First-principles data

Calculations on tantalum carbide (#139) with PET-OMAD-S (machine-learned potential) yield a volume of 10.9 Å³/atom. When TaC (Fm-3m) is measured, the volume is 11.04 Å³/atom (diffraction).
Calculations on Si replacing In (Si_{In}) in zinc-blende indium antimonide (1 in every 16 substituted) with DFT (r2SCAN) (remark: doubtful) yield a substitution energy of 1.38 eV.
With DFT (PBEsol), we obtain for Sr replacing La (Sr_{La}) in La₂CuSi₃ (#187) (1 in every 8 substituted) a lattice constant a of 4.099 Å, a lattice constant c of 8.601 Å, a mean distance from the doped site to its 12 nearest neighbours of 3.218 Å and a change in volume per atom of 0.718 %.
With DFT (PBE), we obtain for a neutral Cu interstitial (Cuᵢ) in trigonal lithium hexafluorozirconate (relative to the pure elements, supercell of 27 atoms) (remark: doubtful: it includes the strain energy of another functional's geometry) a formation energy of 5.32 eV.